First-principles data

Calculations on Rh3CuAl4 [#47] with DFT-r2SCAN yield a lattice constant a of 2.951 Å, a lattice constant b of 4.219 Å, a lattice constant c of 8.471 Å, a density of 7.561 g/cm³ and a mean distance to the nearest neighbour of 2.574 Å.

With v2-sregTM, we obtain for Mn4NiGa5 [#123] (constrained to the Mn4NiAl5 lattice) a theoretical band gap of 0.00 eV.

With DFT-HSE06, we obtain for HgZnSSe [#10] a density of states within about 0.2 eV of the Fermi level of 0.202 states/eV per atom.

With DFT-PBEsol, we obtain for bcc silver (under 7.5 GPa) a density of states within about 0.2 eV of the Fermi level of 0.268 states/eV per atom and a mean Fermi velocity of 14.04 10⁵ m/s.

Calculations on CaCo2Sn2 [#139] with MS0 yield a theoretical band gap of 0.00 eV.

With GFN1-xTB (tight binding), we obtain for MgTi2O4 [Fd-3m] (-3.6% biaxial strain in the (111) plane) a volume of 8.8 Å³ per atom.

Calculations on C10H8BCl2N2 [P-1] with rVV10 yield a volume of 10.8 Å³ per atom. In experiments on it, the volume is 11.18 Å³/atom (100 K, diffraction).

With DFT-HSE06, we obtain for orthorhombic MgSiN2 [Pna21] (+0.8% uniaxial strain along [001]) a volume of 10.6 Å³ per atom.

With CHGNet 0.3.0 (machine-learned potential), we obtain for C11b niobium disilicide [#139] (sheared by +4.5% between the [100] and [001] axes) an energy relative to the unstrained cell of -4.073 meV/atom and a shear stress of -0.359 GPa.

Calculations on MgTaPt2 [#225] with DFT-r2SCAN yield a formation energy of -0.67 eV per atom.

Calculations on CH3N3O2Se [#2] with r2SCAN+D3(BJ) (remark: without LO-TO splitting) yield a highest zone-center phonon frequency of 3183 cm⁻¹.

With SevenNet-0+D3(BJ) (machine-learned potential), we obtain for Cs2CaMgAg2S4 [#21] a formation energy of -1.17 eV per atom.

With r2SCAN+D3(BJ), we obtain for Ag12Ga3Sn [#123] a formation energy of 0.02 eV per atom.

With r2SCAN+D4, we obtain for C22H14N2O2S [#15] ((100)-plane biaxial strain: -0.8%) a volume of 10.2 Å³ per atom. When unstrained C22H14N2O2S (C2/c) is measured, the volume is 10.67 Å³/atom (293 K, diffraction).

Calculations on Rb4CuAu3O8 [#8] (under 2 GPa) with DFT-PBEsol yield a volume of 19.3 Å³ per atom.

Calculations on Rb4RuO4 [#12] (constrained to the Cs4RuO4 lattice) with DFT-PBEsol (remark: doubtful: the gap is so narrow that the bands may be inverted) yield a mean electron effective mass of 4.88 electron masses.